Simulation summary

Calculations on a neutral magnesium vacancy (V_Mg) in wurtzite magnesium telluride (under -0.75% of biaxial strain in the (0001) plane, 36-atom cell) with PBEsol+D3 yield a highest spin moment of any atom of 0.362 μB.
Calculations on SrMn2O4 (space group C2/c) with PBE yield a highest spin moment of any atom of 2.949 μB.
Calculations on VTi2HfO8 (space group Cmm2, #35) with HSE06 yield a highest spin moment of any atom of 0.807 μB.
Calculations on a (010)-oriented surface of ZnMnCdTe3 (space group Imm2, #44) (4.4 Å film) with LDA yield a highest spin moment of any atom of 4.626 μB.
With r²SCAN+rVV10, we obtain for CrLiSi2O6 (space group C2/c, #15) a highest spin moment of any atom of 2.385 μB. Experiment gives CrLiSi2O6 (monoclinic pyroxene, low-temperature, P21/c) an ordered moment of 2.06 μB (powder, for Cr, neutron diffraction).
With LDA, we obtain for nitrogen on the oxygen site (N_O) in a sheet of CdH2O2 (1 in 14) a highest spin moment of any atom of 0.682 μB.
With r²SCANh, we obtain for 4H-strontium manganese trioxide (space group P6_3/mmc, #194) (remark: not the ground state) a highest spin moment of any atom of 2.890 μB. Measurements on SrMnO3 (Pm-3m) find an ordered moment of 2.6 μB (for Mn, 77 K, neutron diffraction).
With PBE+D3(BJ), we obtain for nickel hexathiohypodiphosphate (space group C2/m, #12) a highest spin moment of any atom of 1.078 μB. Experiment gives it an ordered moment of 1.05 μB (monoclinic layered honeycomb, for Ni, quoted from earlier experiment).
With PBE, we obtain for a (11-20)-oriented surface of NiMgO2 (space group R-3m, #166) (9.0 Å film) a highest spin moment of any atom of 1.548 μB.
With PBE, we obtain for manganese monoselenide (space group P-3m1, #164) a highest spin moment of any atom of 4.323 μB.
Calculations on a (100)-oriented surface of lithium cobalt(II) phosphate (space group I-4, #82) (11.9 Å film) with WC yield a highest spin moment of any atom of 2.594 μB.
Calculations on neutral niobium on the lithium site (Nb_Li) in ilmenite-type lithium metaniobate (40-atom cell) with PBEsol (remark: doubtful) yield a highest spin moment of any atom of 0.408 μB.
Calculations on a neutral molybdenum interstitial (Mo_i) in Mo3WS8 (space group Pmm2, #25) (24-atom cell) with optB86b-vdW yield a highest spin moment of any atom of 0.001 μB.
Calculations on TaV2MoO6 (space group R3) with PBEsol (remark: doubtful) yield a highest spin moment of any atom of 1.421 μB.
With PBEsol, we obtain for a neutral aluminum vacancy (V_Al) (site 1 of 3) in Al3Ga4As7 (space group Cm, #8) (42-atom cell) a highest spin moment of any atom of 0.110 μB.
Calculations on a neutral boron vacancy (V_B) in Al2SrB2O7 (space group R32, #155) (36-atom cell) with PBEsol (remark: doubtful) yield a highest spin moment of any atom of 0.778 μB.